Computed values

Q: What does GGA-PBE give for SrPt2Ge2 [I4/mmm]?
A: The volume is 21 Å³/atom.

Q: What does r²SCAN+rVV10 give for RbIn₄Br₅ [P4/mmm]?
A: The net moment is 0.0 μB/atom.

Task: estimate the r²SCAN+rVV10 result for calcium disilicide [P6₃/mmc].
Answer: energy of formation -0.4 eV/atom
As measured, CaSi2 (6-layer polytype, R-3m) has a formation enthalpy of -113.4 kJ/mol, or -0.3918 eV/atom (powder, 298 K, Knudsen effusion mass spectrometry and microbalance).

Task: estimate the LDA result for K₂Au₃Pb [Pmma].
Answer: density 9.08 g/cm³ and states at Fermi level 0.37 per eV per atom

Task: estimate the HSE result for Ba₂PdThO₆ [Fm-3m].
Answer: volume 15 Å³/atom

Task: estimate the r²SCAN+D4 result for Ac₂CCl₂ [R-3m].
Answer: density-of-states mass of the electrons 2.10 mₑ, electrons' least distance to the next band, among the states near their edge 2.30 eV, electron mass in the lightest direction 0.48 mₑ, electron mass in the heaviest direction 4.42 mₑ, electrons' distance to the next band at their edge 2.78 eV and density-of-states mass of the holes 6.52 mₑ

Task: estimate the r²SCAN result for Nd2UO6 [Immm].
Answer: electronic permittivity 5.59, lowest optical vibration at Γ 95 cm⁻¹, highest vibration at Γ, with the longitudinal shift 641 cm⁻¹ and mean frequency of the polar vibrations 200 cm⁻¹

Q: What does Boltzmann equation in PET-OMat, on a structure that the potential relaxed and DFT didn't give for YbB₂Se₄ [Cccm] (temperature: 300, grain: 50)?
A: The mean lattice thermal conductivity at 300 K by the Boltzmann equation in a learned potential is 2.98 W/(m K), the lattice thermal conductivity in its best direction at 300 K by the Boltzmann equation in a learned potential is 4.25 W/(m K), the lattice thermal conductivity in its worst direction at 300 K by the Boltzmann equation in a learned potential is 2.29 W/(m K), the ratio of the best direction's lattice thermal conductivity to the worst's at 300 K by the Boltzmann equation in a learned potential is 1.85, the mean lattice thermal conductivity with one isotope of each element at 300 K by the Boltzmann equation in a learned potential is 3.12 W/(m K) and the mean width of the phonons, as a share of their frequency, at 300 K by the Boltzmann equation in a learned potential is 1.6 %.

Task: estimate the r²SCAN+rVV10, for the best-conducting or the mean polarisation result for LuSe₃ [Cmcm].
Answer: energy of the lowest plasmon for the best-conducting or the mean polarisation 1.93 eV

Task: estimate the the learned potential PET-MAD, at its own relaxed structure and not DFT's result for PdThI [P4/nmm].
Answer: volume in a learned potential, at its own relaxed structure 30.02 Å³ per atom, formation energy in a learned potential, at its own relaxed structures -0.943 eV per atom and energy above rivals in a learned potential, at its own relaxed structures 225 meV per atom

Q: What does DD-r²SCANH give for Li2TiH6 [P-62m]?
A: The calculated band gap is 4.0 eV.

Task: estimate the HSE result for LiBaAs [P-6m2].
Answer: calculated band gap 1.2 eV

Task: estimate the HSE result for AgCuS [Cmcm].
Answer: calculated band gap 1.0 eV
In the lab, AgCuS (room-temperature orthorhombic (beta), Cmc21) shows a band gap of 1.25 eV (powder, 300 K, diffuse reflectance).

Q: What does a calculation of effective masses (r²SCAN on HSE06's structure, without spin-orbit coupling) give for Dion–Jacobson layered perovskite CsLaNb₂O₇?
A: The holes' distance to the next band at their edge is 0.00 eV, the electrons' least distance to the next band, among the states near their edge is 0.04 eV and the holes' least distance to the next band, among the states near their edge is 0.00 eV.

Q: What does GGA-PBE give for Li₂Rh [P-3m1]?
A: The net moment is 0.0 μB/atom.

Task: estimate the r²SCAN+rVV10 result for Mg₃AsBr₃ perovskite.
Answer: calculated band gap 1.9 eV

Task: estimate the r²SCAN result for PbZrS2 [P63/mmc].
Answer: volume 25 Å³/atom

Task: estimate the r²SCAN+rVV10 result for CdSb8As [R3m].
Answer: width of the hyperbolic range of photon energy 0.00 eV, chroma C* 1, lightness L* 90, redness a* 0.00, yellowness b* 1 and least plasma energy over polarisations 2.38 eV

Q: What does DD-r²SCANH give for lithium nitridoborate [P4₂/mnm]?
A: The calculated band gap is 5.9 eV.

Task: estimate the r²SCAN+rVV10 with independent particles and HSE06's gap, at 589 nm result for potassium azide [C2/m] (gap: HSE06, wavelength: 589, thickness: 500).
Answer: refractive index at 589 nm, if that lies below the direct gap 1.79 and birefringence at 589 nm, if that lies below the direct gap 0.853

Task: estimate the r²SCAN result for Y2Br3 [C2/m].
Answer: mean electron mass 1.81 m_e

Task: estimate the r²SCAN+rVV10 result for RaNiO2 [Cmcm].
Answer: net moment 0.0 μB/atom

Q: What does DD-RSH-CAM with spin-orbit coupling give for ScSI [Pmmn]?
A: The calculated excess of the least direct gap over the band gap by DD-RSH-CAM is 0.13 eV.

Task: estimate the r²SCAN+rVV10 result for Cs₃BaSbTe [P3m1].
Answer: density 4.87 g/cm³ and cohesive energy 2.74 eV/atom

Q: What does isotropic Eliashberg theory in PBEsol give for LaCoSi₃ [I4mm]?
A: The superconducting temperature by isotropic Eliashberg theory is 0.2 K.

Task: estimate the r²SCAN+rVV10 result for InGe2As3Te [Cm].
Answer: energy of formation 0.0 eV/atom

Task: estimate the r²SCAN+rVV10 result for InGaAl₂Sb₄ [R3m].
Answer: net moment 0.0 μB/atom

Task: estimate the r²SCAN result for Ti3CdB4 [R-3m].
Answer: volume 11 Å³/atom

Q: What does HSE give for niobium dioxide bromide [Ama2]?
A: The calculated least direct gap is 2.76 eV.

Q: What does an independent-particle absorption spectrum (r²SCAN+rVV10, shifted to HSE06's gap) give for potassium diiodoargentate(I) [Cmc2₁] (gap: HSE06, wavelength: 589, thickness: 500)?
A: The calculated height of the onset of absorption above the band gap is 0.14 eV, the refractive index at 589 nm is 2.06 and the birefringence at 589 nm is 0.028.

Q: What does HSE give for hexagonal tripotassium antimonide?
A: The calculated least direct gap is 0.98 eV.
In the lab, it shows a band gap of 1.1 eV (hexagonal, Na3As type, n-type).

Task: estimate the HSE result for antiperovskite Na₃HSe.
Answer: calculated band gap 3.9 eV